Calculated properties

## CdSe₅Zn₄ (I4̄m2)
GW (G0W0 from r2SCAN) results
calculated VBM–CBM gap: 2.38 eV
measured: Cd0.2Zn0.8Se (alloy, zincblende, F-43m): band gap = 2.37 eV (film, 300 K, spectroscopic ellipsometry)

## C₁₀H₉N₃O₄ (P1̄)
r2SCAN+rVV10 results
volume per atom: 9.0 Å³/atom